Simulation summary

LDA run on Ca2Ge2Ir3P2Pd (space group No. 5) finished: density of states within about 0.2 eV of the Fermi level = 0.468 states/eV per atom
HSEsol run on Hg3Te4Zn (space group No. 25) finished: computed band gap = 0.3 eV
rSCAN run on ilmenite-type NiO3Ti, at p = 12 GPa finished: largest spin moment on one atom = 1.589 μB [experimental value: NiO3Ti (R-3) at ambient pressure: ordered moment 2.25 μB (for Ni)]
TM run on NbSn2 (space group P6422) finished: density of states within about 0.2 eV of the Fermi level = 0.576 states/eV per atom
r2SCAN run on Mg4Pt2SrY (space group No. 38) finished: volume = 23 Å³/atom
GLLB-SC run on C14H14N4O6 (space group No. 2) finished: electron effective mass = 5.02 m_e
PBEsol run on CuMoPdPt (space group No. 216) finished: density of states within about 0.2 eV of the Fermi level = 1.097 states/eV per atom, mean Fermi velocity = 2.264 10⁵ m/s
MS-PBEl run on C6CrNb2Ta3 (space group No. 156) finished: magnetic moment = 0.2 μB/atom
mBJ run on C2H7N3O2 (space group P-1) (remark: doubtful) finished: hole mass (harmonic mean over directions) = 5.518 m_e
HSE06 run on Ag9Al5Si (space group No. 146) finished: volume = 18 Å³/atom
PBEsol+U+SOC run on CCl2Lu2 (space group No. 164), in the Sc2CCl2 lattice (remark: doubtful: the result may have an error that comes from the set-up or the analysis) finished: hole mass (harmonic mean over directions) = 1.173 m_e
PET-OMat-S (machine-learned potential) run on In5GaAl2Sb8 (space group Cm), +2% biaxial strain in the (001) plane finished: volume = 27 Å³/atom